First-principles data

Compound	Symmetry	Case	Theory	Calculated lowest direct bandgap [eV]	measured
Ni3TeO6	R3	-	PBE0	4.35	band gap 2.6 eV (single crystal, optical transmittance)
monoclinic B12 H10 O24 Zn1	P2<sub>1</sub>/c	cell and ions relaxed in r2SCAN+rVV10	LC-ωPBE	13.53	-